Computed values

Within PBE, FeCoPdMn (space group Pmmm) is found to have a total magnetic moment per atom of 1.8 Bohr magnetons per atom. Sn2CGe (space group P63mc, No. 186) was studied in PBE, where its near-Fermi-level density of states (DOS, window half-width ≈ 0.2 eV) equals 0.210 states/eV per atom. Within HSE06, ordered Ga0.5Al0.5N (space group P3m1, No. 156) (ε = +2% along [11-20], all other strain components zero) is found to have a calculated direct band gap of 4.033 eV. HfCrC (space group P3m1, No. 156) was studied in r2SCAN (remark: doubtful: it includes the strain energy of another functional's geometry), where its heat of formation equals -0.3 eV per atom. Within r2SCAN, ordered MgSn0.5Si0.5O3 (space group R3, No. 146) (under biaxial strain of +1.5% in the (0001) plane) (remark: doubtful) is found to have a harmonic mean of the directional hole effective masses of 2.373 m₀. Within LDA, GaN (space group P63/mmc, No. 194) is found to have an average volume per atom of 15 Å^3/atom. Experiment gives GaN (P63mc) a volume of 11.52 Å³/atom (diffraction). Within HSEsol, Si-XII (remark: doubtful: the gap is so narrow that the bands may be crossed or inverted) is found to have a calculated band gap Eg of 0.1 eV. In experiments on Si (phase not stated), the band gap is 1.12 eV (298 K, indirect, bulk). PbSb2O6-type SrSb2O6 was studied in PBE (remark: without LO-TO splitting), where its highest phonon wavenumber at q = 0 (without LO–TO splitting) equals 629 cm^-1. RuMn3O8 (space group Pm, No. 6) was studied in PBE (remark: not the ground state; doubtful), where its total magnetic moment per atom equals 0.6 Bohr magnetons per atom. Within MACE-MPA-0 (machine-learned potential), Ir6TaGeSi (space group P-6, No. 174) is found to have a heat of formation of -0.2 eV per atom. Within Tersoff (force field), 4H-Ge (space group P63/mmc) (+2.4% biaxial strain in the (0001) plane) is found to have a lowest zone-center optical phonon frequency (negative if imaginary) of 71.84 cm^-1. Within Tersoff (force field), ordered Si0.5Ge0.5 (space group C2/m, No. 12) (under biaxial strain of +0.75% in the (100) plane) is found to have an average volume per atom of 22 Å^3/atom.